Simulation summary

r2SCAN predicts that a (10-10)-oriented slab of intermetallic V₆Au (about 10 Å thick ({541} on the underlying cubic axes), with Nb for the outermost V) has a theoretical electronic band gap of 0.0 eV.

HISS predicts that an intermetallic BaRh₂In(10-10) slab [R-3m] (8.0 Å film) has a theoretical electronic band gap of 0.0 eV.

HSE06 predicts that intermetallic HfZrBi [Pnma] has a theoretical electronic band gap of 0.0 eV.

PBEsol gives the (001) surface of Ta2NiGe [P21/m] (13.1 Å film) a theoretical electronic band gap of 0.0 eV.

r²SCAN+rVV10 predicts that a two-dimensional (2D) nanosheet of hafnium molybdate [P-3m1] (2 layers) has a theoretical electronic band gap of 3.8 eV.

HSE06 gives an orthorhombic lanthanum tantalate(110) slab (7.6 Å film) a theoretical electronic band gap of 5.4 eV.

r2SCAN predicts that an As₂Ba₄O(100) slab [I4mm] (7.6 Å film) has a theoretical electronic band gap of 0.0 eV.

LAK predicts that intermetallic Li₈Rh₄AlGa₃ [P-43m] has a theoretical electronic band gap of 0.0 eV.

Experiment gives SmN (Fm-3m) an optical gap of 1.3 eV (give or take 0.1, at an unstated temperature, by optical reflection and transmission, on a polycrystalline film). PBEsol predicts that samarium nitride [Fm-3m] has a theoretical electronic band gap of 0.0 eV.

r²SCAN+D3(BJ) predicts that the (11-20) facet of SrRhF₆ (strontium rhodium fluoride) [R-3m] (7.2 Å film) has a theoretical electronic band gap of 0.6 eV.

WC gives LaAgS2O8 [P-3m1] a theoretical electronic band gap of 3.5 eV.

In the lab, bulk Co3Si (phase not stated) shows a band gap of 0 eV (metallic, no gap). BLYP predicts that the (110) facet of Co₃Si (cobalt silicide) [Cmcm] (14.2 Å film) has a theoretical electronic band gap of 0.0 eV.

HSE06 gives a (110)-oriented slab of cerium dicarbide (about 10 Å thick, with La for the outermost Ce) a theoretical electronic band gap of 0.0 eV.

PBEsol predicts that an intermetallic LaAuGaAl₂(100) slab [Imm2] (6.5 Å film) has a theoretical electronic band gap of 0.0 eV.

sX-LDA gives the (11-20) facet of SrPdTe (strontium palladium telluride) [P-6m2] (6.9 Å film) a theoretical electronic band gap of 0.9 eV.

PBEsol+DMFT predicts that the (010) facet of La₂CoPtGe₄ (lanthanum cobalt platinum germanide) [Amm2] (6.4 Å film) has a theoretical electronic band gap of 0.0 eV.

GW (G0W0@PBEsol) predicts that Ba₂AuSb (barium gold antimonide) [Fm-3m] has a theoretical electronic band gap of 1.0 eV.

HSE06 predicts that the (100) facet of Cs₂HgSnTe₄ (cesium mercury tin telluride) [I-42m] (13.5 Å film) has a theoretical electronic band gap of 1.8 eV.

TASK gives the (110) surface of CrIr [P4/mmm] (13.1 Å film) a theoretical electronic band gap of 0.0 eV.

r²SCAN-L predicts that HfSe₂SnTe₂ [C2/m] (remark: doubtful: it relaxed to a cell whose proportions differ from the given one's by over 8%) has a theoretical electronic band gap of 0.0 eV.

HISS predicts that an intermetallic Ta₅Mo₂(0001) slab [R-3m] (13.0 Å film) has a theoretical electronic band gap of 0.0 eV.

LDA predicts that SSe₅Zr₃ [P31m] has a theoretical electronic band gap of 0.4 eV.

HSE06 predicts that an Al₂As₅B₂In(010) slab [Cm] (5.6 Å film) has a theoretical electronic band gap of 0.7 eV.

HSE06 gives an intermetallic Sc₃RhAu₂(110) slab [P4/mmm] (9.3 Å film) a theoretical electronic band gap of 0.0 eV.

HSE06 predicts that the (100) surface of CaRh2Ge2 [P4/nmm] (8.4 Å film) has a theoretical electronic band gap of 0.0 eV.

HSE06 gives Ca2Pd2Bi [C2/c] a theoretical electronic band gap of 0.0 eV.

In experiments on AlIn3P4 (alloy, P63mc), the band gap is 2.05 eV (nanostructure, 300 K, cathodoluminescence). HSE06 predicts that AlIn₃P₄ (aluminum indium phosphide) [Cmce] has a theoretical electronic band gap of 0.0 eV.

When bulk Cu2S3Si (Cc) is measured, the band gap is 2.56 eV (powder). HSE06 gives a Cu₂S₃Si(110) slab [Cmc2₁] (16.3 Å film) a theoretical electronic band gap of 2.5 eV.

HSE06 gives the (101) surface of VMo4GeSi2 [I4/mcm] (6.5 Å film) a theoretical electronic band gap of 0.0 eV.

HSE06 predicts that BaGeN₄SnSr [I-4] has a theoretical electronic band gap of 3.0 eV.

HSE06 predicts that intermetallic Zr₃Ni [Cmcm] has a theoretical electronic band gap of 0.0 eV.

r2SCAN predicts that intermetallic ScPtCu [I4mm] has a theoretical electronic band gap of 0.0 eV.